First-principles data

- InBeTlF4 (space group P21/m): HSE theoretical least direct gap 2.84 eV, theoretical band gap with spin-orbit coupling 2.36 eV, theoretical least direct gap with spin-orbit coupling 2.79 eV
- SbO5P (space group P212121): HSE theoretical least direct gap 4.65 eV, theoretical band gap with spin-orbit coupling 4.66 eV, theoretical least direct gap with spin-orbit coupling 4.66 eV
- K2CoN2O4Cl2 (space group P-1): HSE theoretical least direct gap 3.59 eV
- La2O2Te (space group I4/mmm): GW (G0W0@r²SCAN) theoretical least direct gap 3.92 eV, quasiparticle weight at valence top 0.79, quasiparticle weight at conduction bottom 0.80, theoretical band gap with spin-orbit coupling 3.18 eV, theoretical least direct gap with spin-orbit coupling 3.66 eV
- AgZnNi2F8 (space group C2/m): HSE theoretical least direct gap 2.39 eV
- BiBaNa2H (space group P4/mmm): HSE theoretical least direct gap 1.17 eV, theoretical band gap with spin-orbit coupling 0.00 eV
- ordered W0.5Mo0.5Se1.5S0.5 (space group P3m1): HSE theoretical least direct gap 0.71 eV, theoretical band gap with spin-orbit coupling 0.46 eV, theoretical least direct gap with spin-orbit coupling 0.46 eV
- Mg2BiNa3O6 (space group C2/m): r²SCAN theoretical least direct gap 2.79 eV, theoretical band gap with spin-orbit coupling 2.64 eV
- Ir2NiF8 (space group C2/m): HSE theoretical least direct gap 1.73 eV
- C34H42Cl2N2 (space group P-1): r²SCAN+rVV10 theoretical least direct gap 3.65 eV
- ordered Mg0.5Cd0.5S (space group P1): HSE theoretical least direct gap 2.93 eV, theoretical band gap with spin-orbit coupling 2.92 eV
- Co3Li2F8 (space group C2/m): HSE theoretical least direct gap 4.76 eV
- PbMnPuO5 (space group C2/c): r²SCAN+U theoretical least direct gap 0.70 eV, theoretical band gap with spin-orbit coupling 0.50 eV
- Sr2HfMoO6 (space group P21/c): HSE theoretical least direct gap 1.61 eV
- CuGdKO3 (space group C2/m): HSE theoretical least direct gap 3.56 eV
- PbK2I2F2 (space group I4/mmm): HSE theoretical least direct gap 3.90 eV, theoretical band gap with spin-orbit coupling 3.03 eV, theoretical least direct gap with spin-orbit coupling 3.03 eV
- CdSrKBr5 (space group C2/c): HSE theoretical least direct gap 4.56 eV, theoretical band gap with spin-orbit coupling 4.46 eV
- LiCoUS3 (space group P21/m): HSE theoretical least direct gap 1.12 eV
- Tl2O (space group R-3m): HSE theoretical least direct gap 1.25 eV, theoretical band gap with spin-orbit coupling 0.90 eV, theoretical least direct gap with spin-orbit coupling 1.14 eV
- Ca2Tl3Cl7 (space group Cmmm): HSE theoretical least direct gap 4.32 eV, theoretical band gap with spin-orbit coupling 3.95 eV, theoretical least direct gap with spin-orbit coupling 4.08 eV
- Cs2TiI6O18 (space group R-3): HSE theoretical least direct gap 4.19 eV, theoretical band gap with spin-orbit coupling 4.03 eV, theoretical least direct gap with spin-orbit coupling 4.15 eV
- delafossite AgInO2 (space group R-3m): GW (G0W0@r²SCAN) theoretical least direct gap 2.73 eV, quasiparticle weight at valence top 0.76, quasiparticle weight at conduction bottom 0.81, theoretical band gap with spin-orbit coupling 1.83 eV, theoretical least direct gap with spin-orbit coupling 2.70 eV [experiment: smallest direct gap 3.0 eV (3-layer polytype, powder, diffuse reflectance), band gap 2.0 eV]
- AgTlTeO3 (space group Iba2): r²SCAN+rVV10 theoretical least direct gap 2.59 eV, theoretical band gap with spin-orbit coupling 2.42 eV
- TaK3Te3S (space group R3m): HSE theoretical least direct gap 1.98 eV, theoretical band gap with spin-orbit coupling 1.88 eV, theoretical least direct gap with spin-orbit coupling 1.88 eV